First-principles data

rock-salt cesium chloride | DFT (LDA) | static relative permittivity: 5.5; vs measured: CsCl (Pm-3m): static permittivity = 7.2
tungsten disulfide (P6_3/mmc), -3% biaxial strain in the (0001) plane, other dimensions held | PBE+D3(BJ) | static relative permittivity: 11.8
ordered In0.25Ga0.75N (P-4m2) | DFT-PBEsol (remark: doubtful) | static relative permittivity: 12.5
Sc2InN3 (P-3m1), +2% biaxial strain in the (0001) plane | DFT (LDA) | static relative permittivity: 50.9
lithium aluminate (R3m) | DFT-PBE | static relative permittivity: 10.4
In5BP6 (Cm) | DFT-PBEsol (remark: doubtful) | static relative permittivity: 15.3
Mg2Cd2CaZnS6 (Cm) | DFT-PBEsol | static relative permittivity: 8.1
layered hexagonal scandium nitride | DFT-PBEsol (remark: doubtful) | static relative permittivity: 32.0; vs measured: ScN (Fm-3m): static permittivity = 29.5 (film, spectroscopic ellipsometry)
hieratite (potassium hexafluorosilicate) | DFT-PBEsol | static relative permittivity: 6.1
thorium zirconium oxide (ThZr2O6) (C2/m), on the lattice of ThTi2O6 | DFT-PBEsol | static relative permittivity: 14.8
cristobalite-type boron arsenate, +1.5% biaxial strain in the (110) plane | DFT-PBEsol | static relative permittivity: 5.8
rock-salt CsF (Fm-3m) | DFT-PBEsol | static relative permittivity: 10.0; vs measured: static permittivity = 8.08 (NaCl structure, 300 K, 500 Hz to 20 MHz)
Li4AsH (I41/a) | DFT-PBE | static relative permittivity: 19.8
GeSi2C3 (P63mc), on the lattice of TiSi2C3 | DFT-PBEsol | static relative permittivity: 10.9
orthorhombic tridymite (silica) (C222_1) | DFT-PBE | static relative permittivity: 4.0; vs measured: SiO2 (amorphous): static permittivity = 3.9 (298 K)
rutile hafnium oxide | DFT-PBE | static relative permittivity: 28.3; vs measured: HfO2 (phase not stated): static permittivity = 25 (bulk value)
wurtzite GaP (P63mc), -0.5% uniaxial strain along [11-20] | DFT-PBEsol | static relative permittivity: 12.3; vs measured: unstrained GaP (cubic, F-43m): static permittivity = 11.1
BaSr3F8 (Pm-3m) | DFT-PBE | static relative permittivity: 8.3
soda niter (sodium nitrate), +0.75% biaxial strain in the (0001) plane | DFT-PBEsol | static relative permittivity: 5.5; vs measured: unstrained NaNO3 (R-3c): static permittivity = 5.2 (293 K)
cesium dihydrogen phosphate (P2_1), -0.8% biaxial strain in the (001) plane | DFT-r2SCAN | static relative permittivity: 5.7; vs measured: unstrained CsH2PO4 (P21/m): static permittivity = 6.15 (285 K, at 9.5 GHz)
lanthanum aluminate (P3m1) | DFT-PBEsol | static relative permittivity: 24.2; vs measured: LaAlO3 (R-3c): static permittivity = 24.1 (single crystal, K11 and K33 about equal, at 145 GHz)
ordered Ga0.5Al0.5P (P-4m2), +0.75% uniaxial strain along [001] | DFT-PBEsol | static relative permittivity: 11.6
ordered Mg0.5Zn0.5F2 (Cmmm), +4.5% shear strain between [010] and [001] | DFT-PBE | static relative permittivity: 6.7
ordered Mg0.75Zn0.25O (Pm-3m), +2.25% shear strain between [001] and [110] | DFT-PBEsol | static relative permittivity: 12.8